DFT results

According to revTPSS, Li2VNbO6 [R3] (on the lattice of Li2TaNbO6) has a calculated lowest direct band-gap energy E$_{dir}$ of 2.774 eV. At the AM05 level, KTaS$_{3}$ [#160] (at 2 GPa) (remark: doubtful: the gap is so narrow that the bands may be crossed or inverted) shows a calculated lowest direct band-gap energy E$_{dir}$ of 1.252 eV. According to r2SCAN, GaAl$_{2}$Sb$_{3}$ [#44] (+2% uniaxial strain along [010]) has a calculated lowest direct band-gap energy E$_{dir}$ of 1.019 eV. At the HSE06@PBE level, an isolated sheet of ordered AlSe$_{0.5}$S$_{0.5}$ (on the lattice of Ga2SeS) shows a calculated lowest direct band-gap energy E$_{dir}$ of 3.533 eV. At the optB88-vdW level, c-BN (at 1.5 GPa) shows a calculated lowest direct band-gap energy E$_{dir}$ of 8.872 eV. In the lab, BN (hexagonal (layered), P63/mmc) shows a smallest direct gap of 6.42 eV (film, 300 K, photocurrent excitation spectroscopy). At the PBE level, ordered Ga$_{0.5}$Al$_{0.5}$P$_{0.5}$Sb$_{0.5}$ [#160] (+2% biaxial strain in the (0001) plane, other dimensions held) shows a calculated lowest direct band-gap energy E$_{dir}$ of 0.178 eV. At the GW (G0W0 from PBE) level, gamma-ZnCl$_{2}$ shows a calculated lowest direct band-gap energy E$_{dir}$ of 6.119 eV. According to PBE, LaLuAl$_{2}$O$_{6}$ [#164] has a calculated lowest direct band-gap energy E$_{dir}$ of 3.601 eV. At the r2SCANh level, ordered Sc$_{0.875}$In$_{0.125}$N [#10] (+3% biaxial strain in the (001) plane) shows a calculated lowest direct band-gap energy E$_{dir}$ of 1.303 eV. According to HSE06@PBE, ordered Sn$_{0.25}$Ge$_{0.25}$Si$_{0.5}$O$_{2}$ [#6] (-1% biaxial strain in the (010) plane) has a calculated lowest direct band-gap energy E$_{dir}$ of 3.989 eV. At the HSE06 level, tetragonal BaTiO3 [P4mm] shows a calculated lowest direct band-gap energy E$_{dir}$ of 3.766 eV. In the lab, it shows a smallest direct gap of 3.13 eV (tetragonal, single crystal, 298 K, from k^2 extrapolation, optical absorption edge). At the HSE06 level, Pb2SeTe [P4/mmm] (at 1.5 GPa) shows a calculated lowest direct band-gap energy E$_{dir}$ of 0.444 eV. In the lab, PbSe0.5Te0.5 (alloy, Fm-3m) at ambient pressure shows a band gap of 0.3 eV (300 K, optical gap). According to PBE, SnOS [P213] (+2% uniaxial strain along [110]) (remark: doubtful: the gap is so narrow that the bands may be crossed or inverted) has a calculated lowest direct band-gap energy E$_{dir}$ of 0.265 eV. According to HSE06@PBE, Zn4WO7 [F-43m] (+2% biaxial strain in the (111) plane, other dimensions held) has a calculated lowest direct band-gap energy E$_{dir}$ of 4.562 eV. At the HSE06@PBE level, ordered CdSn$_{0.5}$Si$_{0.5}$N$_{2}$ [#7] (+4.5% shear strain between [010] and [001]) shows a calculated lowest direct band-gap energy E$_{dir}$ of 1.553 eV. At the WC level, 24R-SiC shows a calculated lowest direct band-gap energy E$_{dir}$ of 2.732 eV. Experimentally, SiC (3C, F-43m) has a smallest direct gap of 6.0 eV (298 K). According to r2SCAN, CsSrCl$_{3}$ [#63] has a calculated lowest direct band-gap energy E$_{dir}$ of 6.107 eV. According to HSE06@PBE, HfGeO$_{4}$ [#115] has a calculated lowest direct band-gap energy E$_{dir}$ of 2.618 eV. At the PBEsol level, CaGa$_{2}$S$_{4}$ [#66] (+0.75% uniaxial strain along [100]) shows a calculated lowest direct band-gap energy E$_{dir}$ of 2.699 eV. In the lab, unstrained CaGa2S4 (orthorhombic, Fddd) shows a band gap of 4.2 eV. At the r2SCAN level, ordered In$_{0.5}$Ga$_{0.25}$Al$_{0.25}$N [#82] shows a calculated lowest direct band-gap energy E$_{dir}$ of 1.345 eV. At the AM05 level, PbTiO$_{2}$Se [#99] shows a calculated lowest direct band-gap energy E$_{dir}$ of 1.261 eV. According to r2SCAN0, ordered Hf$_{0.5}$Zr$_{0.5}$O$_{2}$ [#115] (on the lattice of HfTiO4) has a calculated lowest direct band-gap energy E$_{dir}$ of 7.364 eV. According to HSE06@PBE, ordered Sn$_{0.5}$Ge$_{1.5}$SiN$_{4}$ [#6] (+1.6% uniaxial strain along [100]) has a calculated lowest direct band-gap energy E$_{dir}$ of 3.566 eV. According to HSE06@PBE, K$_{2}$TeCl$_{6}$ [#225] (on the lattice of Tl2TeCl6) has a calculated lowest direct band-gap energy E$_{dir}$ of 3.403 eV. According to r2SCAN0, seifertite (SiO2) [Pbcn] has a calculated lowest direct band-gap energy E$_{dir}$ of 8.688 eV. Measurements on SiO2 (P42/mnm) find an optical gap of 8.75 eV (single crystal, 290 K, optical absorption threshold). According to LAK, B2NP [R3m] (+0.8% uniaxial strain along [0001]) has a calculated lowest direct band-gap energy E$_{dir}$ of 1.693 eV. At the HSE06@PBE level, Na$_{3}$MgYSe$_{4}$ [#215] shows a calculated lowest direct band-gap energy E$_{dir}$ of 3.203 eV. At the HSE06 level, Cu2InGaO4 [P-3m1] (+2% biaxial strain in the (10-10) plane) shows a calculated lowest direct band-gap energy E$_{dir}$ of 2.574 eV. At the GLLB-SC level, ScNbN$_{2}$O [#65] (-1% uniaxial strain along [010]) shows a calculated lowest direct band-gap energy E$_{dir}$ of 2.913 eV. According to GW (G0W0 from PBE), ordered CdSe$_{0.5}$Te$_{0.5}$ [#160] has a calculated lowest direct band-gap energy E$_{dir}$ of 0.860 eV. According to WC, ordered Hf$_{0.5}$Zr$_{0.5}$GeO$_{4}$ [#6] has a calculated lowest direct band-gap energy E$_{dir}$ of 1.546 eV. According to GW (G0W0 from PBE), zinc-blende ZnS [F-43m] (+0.8% biaxial strain in the (001) plane) has a calculated lowest direct band-gap energy E$_{dir}$ of 3.265 eV. Experiment gives unstrained ZnS (cubic, F-43m) a band gap of 3.8 eV (single crystal).